Formula; Space group; Method; ρ(300 K) [μΩ-cm]; lab value
Ni₄LaB; P6/mmm; r2SCAN; 26.0; -
Ni2Pd; I4/mmm; PBEsol; 2.8; -
Al₂BaGe₂; I4/mmm; r2SCAN; 85.0; -
Sr2Ca6Ir; Fm-3m; r2SCAN; 26.0; -
AlPdY₄; F4̄3m; r2SCAN; 240.0; -
InPdPt₂; P4/mmm; r2SCAN; 19.0; -
IrO2; P42/mnm; r2SCAN; 8.6; resistivity 30 μΩ cm (295 K)
body-centered cubic W; -; r2SCAN; 5.1; resistivity 5.5 μΩ cm (293 K)
Ni₄ErB; P6/mmm; r2SCAN; 18.0; -
rock-salt YSe; Fm-3m; r2SCAN; 39.0; -
Hf3AlN; Cmcm; PBEsol+SOC; 29.0; -
LuFe4B; P6/mmm; PBEsol; 32.0; -